Simulation summary

Ca5Si7 (space group P-62m) by r2SCAN => shear modulus μ 35.9 GPa, tensile modulus 90.3 GPa, Poisson ratio 0.26, theoretical density 2.45 g/cc, B 62.0 GPa, universal elastic anisotropy (AU) 0.26
UB12 (space group Fm-3m) by r2SCAN => shear modulus μ 234 GPa, tensile modulus 527 GPa, Poisson ratio 0.12, theoretical density 5.91 g/cc, B 234 GPa, universal elastic anisotropy (AU) 0.14; vs lab value: density = 5.85 g/cm³ (cubic, theoretical (X-ray) density), bulk modulus = 249 GPa
RbLaTiO₄ (space group P4/nmm) by r2SCAN => ΔE_hull 0.0 meV per atom, atomisation energy per atom 6.19 eV/atom, theoretical density 5.38 g/cc
Ca₂Au₂In₃ (space group C2/m) by r2SCAN => ⟨V_Bader⟩(Ca) 14.9 Å³, ⟨V_Bader⟩(Au) 30.3 Å³, ⟨V_Bader⟩(In) 26.3 Å³
MgPuCl6 (space group C2/m) by r2SCAN+rVV10 => in-plane conduction-band effective mass 12 m₀, DOS effective mass md* of the conduction band 11 m₀, CB effective density of states at 300 K 8.9e+20 cm⁻³, energy distance to the next-lowest conduction band with the same spin orientation 0.19 eV, exchange splitting between the conduction band minima of the two spin channels 1.05 eV, effective hole mass 2.3 m₀
KTa₃O₆(TeO₃)₂ (space group Pbcm) by r2SCAN + SOC => SOC-corrected r2SCAN band gap 3.36 eV
silver(II) nitrate (Ag(NO₃)₂) (space group C2/c) by r2SCAN+rVV10 => DOS effective mass md* of the conduction band 3.3 m₀, CB effective density of states at 300 K 1.5e+20 cm⁻³, energy distance to the next-lowest conduction band with the same spin orientation 0.05 eV, effective hole mass 1.6 m₀, hole DOS effective mass 1.9 m₀, valence-band effective DOS at 300 K 6.5e+19 cm⁻³
C8H16Cl2O4Pu (space group P-1) by r2SCAN+rVV10 => NN H–C separation 1.09 Å, NN C–O separation 1.44 Å, NN Pu–O separation 1.74 Å, NN Pu–Cl separation 2.67 Å, NN H–Cl separation 2.69 Å
Ni2IrSi (space group Fmmm) by r2SCAN => NN Ni–Si separation 2.33 Å, NN Ir–Si separation 2.43 Å, closest Ni–Ni contact distance 2.50 Å
PbFe(SeO₄)₂ (space group C2/m) by r2SCAN+U => 6s orbital population per Pb atom (occupied states) 1.9, centroid of the occupied Pb 6s PDOS (E_VBM = 0) -6.63 eV, 6p orbital population per Pb atom (occupied states) 0.8, centroid of the occupied Pb 6p PDOS (E_VBM = 0) -5.11 eV, 3d orbital population per Fe atom (occupied states) 6.1, centroid of the occupied Fe 3d PDOS (E_VBM = 0) -3.24 eV
Li₂Pb₃Cl₈ (space group C2/m) by r2SCAN+rVV10 => mean atomic volume 28 Å^3/atom
Ru₂AgZn₉ (space group P4/mmm) by r2SCAN => avg. Bader charge (Ru) -0.54 e, avg. Bader charge (Ag) -0.33 e, avg. Bader charge (Zn) 0.16 e